K2AlNbO5 (P6_3/mmc, no. 194) by r²SCAN => formation energy -2.77 eV/atom
HgZnGeS4 (I-4) by r²SCAN => density 4.90 g/cm³, energy above competing phases 26 meV/atom
K2NaAlF6 (Fm-3m) by r2SCAN+rVV10 => volume 13.0 Å³/atom; vs lab value: volume 13.36 Å³/atom (diffraction)
Cs2NaGaI6 (Fm-3m, no. 225) by r2SCAN+rVV10 => net magnetic moment 0.00 μB/atom
RbAu (P4_2/mmc, no. 131) by r²SCAN => density 6.02 g/cm³, energy above competing phases 102 meV/atom, cohesive energy 2.31 eV/atom, states at Fermi level 0.41 per eV per atom; vs lab value: RbAu (CsCl type, Pm-3m): density 6.78 g/cm³
Li2HgCl4 (I-42m, no. 121) by r2SCAN+rVV10 => density 3.57 g/cm³, energy above competing phases 55 meV/atom, cohesive energy 2.84 eV/atom
LiTaSiO5 (Cc, no. 9) by r²SCAN => density 5.15 g/cm³, cohesive energy 6.54 eV/atom
Li4AgCl5 (I4/mmm), carriers: both by a calculation of masses (PBEsol's bands fitted to HSE06's, with spin-orbit coupling only for holes) => assured complexity factor of the holes in HSE06 5.9, least vertical distance from the holes' band to the next, near its edge, in HSE06 1.13 eV